DFT-LDA gives SrPdMnGe$_2$ (strontium palladium manganese germanide) (space group I$\bar{4}$m2) a formation energy of -0.5 eV/atom.

HSE predicts that Ag2IrBr6 (space group Fm-3m) has a calculated band gap of 0.0 eV.

r²SCAN predicts that PtIr2Ge4 (space group R-3m) has a density of states within about 0.2 eV of the Fermi level of 0.337 states/eV per atom.

Stillinger-Weber (force field) predicts that Zn$_8$S$_5$Se$_2$Te (space group P3m1) (+1.5% (0001) biaxial strain) has a volume of 22 Å³/atom.

GGA-PBEsol gives Cd$_2$CoC$_{10}$N$_4$O$_8$H$_{14}$Cl$_4$ (space group P$\bar{1}$) (remark: doubtful; without LO-TO splitting) a highest zone-center phonon of 3361 cm-1.

GGA-PBEsol gives β-BaCu$_2$S$_2$ (remark: without LO-TO splitting) a highest zone-center phonon of 298 cm-1.

DFT-LDA predicts that AgSb (space group Cmcm) has a volume of 22 Å³/atom.

PBEsol+DMFT gives Sr2RhFeGe2 (space group P-4m2) (on the lattice of Sr2RhFeSi2) a calculated band gap of 0.0 eV.

GGA-PBEsol gives the Mn-Co-Pd-Ni compound MnCo$_2$PdNi$_4$ (space group P$\bar{4}$m2) a formation energy of 0.0 eV/atom.

DFT-LDA predicts that Li$_8$Se$_3$SO$_{16}$ (space group P2) (remark: doubtful) has a hole mass (harmonic mean over directions) of 6.278 m_e.

HSE gives NbMoCr3C2 (space group Cm) (+1% uniaxial strain along [001]) an energy relative to the unstrained cell of 0.699 meV/atom and a uniaxial stress, positive in tension of 2.121 GPa.

PET-MAD-S 1.6 (machine-learned potential) gives La4Ir3Zn (space group Pmm2) (+4.5% uniaxial strain along [100]) a volume of 25 Å³/atom.

AM05 gives TaCr$_2$AlC$_2$ (tantalum chromium aluminum carbide) (space group P6$_3$/mmc) (remark: doubtful: it includes the strain energy of another functional's geometry) a formation energy of -0.3 eV/atom.

GGA-PBEsol gives Pd$_2$NiSi$_4$ (palladium nickel silicide) (space group R$\bar{3}$m) a lowest optical phonon at the zone centre (negative if imaginary) of 64.02 cm⁻¹.

GGA-PBEsol gives Mg$_3$N$_2$ (magnesium nitride) (space group R$\bar{3}$c) a calculated smallest direct gap of 1.230 eV. Measurements on Mg3N2 (Ia-3) find a band gap of 2.8 eV.

GGA-PBEsol predicts that LaInSe2 (space group R3m) has an electron effective mass of 1.54 m_e.

PET-OMat-S (machine-learned potential) gives the Mg-Y-Lu-Co compound Mg$_3$Y$_2$Lu$_2$Co$_2$ (space group P2/m) a volume of 23 Å³/atom.

r²SCAN predicts that the Ta-W-Co compound TaW$_6$Co (space group P4/mmm) has a density of 17.79 g/cm³, a mean distance to the nearest neighbour of 2.723 Å, a lattice constant a of 4.469 Å, a lattice constant c of 6.276 Å and a mean distance from the Co site to its 8 nearest neighbours of 2.715 Å.

HSE predicts that Ni$_8$B$_3$C (space group P422) (-1.2% (110) biaxial strain) has a density of states within about 0.4 eV of the Fermi level of 0.360 states/eV per atom, an energy relative to the unstrained cell of 3.371 meV/atom and a mean in-plane stress, positive in tension of -5.394 GPa.

GGA-PBEsol gives In$_2$Ga$_3$AsSb$_4$ (space group R3m) a volume of 30 Å³/atom.

GGA-PBEsol gives B$_7$NP$_6$ (space group I$\bar{4}$m2) (+3% (001) biaxial strain) a hole mass (harmonic mean over directions) of 0.335 m_e, an energy relative to the unstrained cell of 22.90 meV/atom and a mean in-plane stress, positive in tension of 11.06 GPa.

HSE gives SrNi$_2$P$_2$ (strontium nickel phosphide) (space group I4/mmm) (-1.2% (110) biaxial strain) a density of states within about 0.2 eV of the Fermi level of 0.423 states/eV per atom, an energy relative to the unstrained cell of 1.691 meV/atom and a mean in-plane stress, positive in tension of -1.342 GPa.

rVV10 predicts that C$_{17}$H$_{22}$B$_{10}$ (space group P$\bar{1}$) (at a pressure of 4 GPa) has a volume of 8 Å³/atom. Experimentally, C17H22B10 (P-1) at ambient pressure has a volume of 9.63 Å³/atom (293 K, diffraction).

r²SCAN+rVV10 predicts that Pb$_3$Si$_5$C$_6$Ge$_2$ (space group P3m1) has a density of states within about 0.4 eV of the Fermi level of 0.211 states/eV per atom.

GGA-PBEsol predicts that the Fe-Mn compound FeMn (space group Pm$\bar{3}$m) (remark: doubtful) has an energy relative to the Pmma structure of 157.9 meV/atom.

GGA-PBEsol gives Cs$_2$NiTeO$_6$ (space group P$\bar{3}$m1) a formation energy of -1.3 eV/atom.

GGA-PBEsol predicts that the Ru-Ni-Ga compound Ru$_3$NiGa$_2$ (space group P$\bar{3}$m1) has a density of states within about 0.2 eV of the Fermi level of 0.900 states/eV per atom.

r²SCAN predicts that Lu$_2$Pb$_2$O$_7$ (lutetium lead oxide) (space group Fd$\bar{3}$m) (constrained to the Lu$_2$Ru$_2$O$_7$ lattice) has an onset of strong absorption (10 per μm) of 3.442 eV, a reflectance at 589 nm of 15.98 %, a refractive index at 589 nm of 2.332, an extinction coefficient at 589 nm of 0.001, a refractive index at 193 nm of 2.058 and an extinction coefficient at 193 nm of 0.585.

r²SCAN gives SrSiTaVO8 (space group P3) (remark: doubtful) a hole mass (harmonic mean over directions) of 2.046 m_e.

optB86b-vdW+SOC predicts that UCo$_2$Si$_2$ (uranium cobalt silicide) (space group Fmmm) has a calculated band gap of 0.0 eV.

HSE predicts that the Pu-In compound PuIn$_2$ (space group Fd$\bar{3}$m) has a magnetic moment of 2.0 μB/atom.

PET-OMat-S (machine-learned potential) gives the Co-Ru-Ni compound CoRu$_2$Ni$_2$ (space group I4mm) an elastic constant C44 of 161.2 GPa, a Poisson's ratio (Hill average) of 0.275, a longitudinal speed of sound in a polycrystal of 5.839 km/s, a transverse speed of sound in a polycrystal of 3.254 km/s and an elastic Debye temperature of 471.1 K.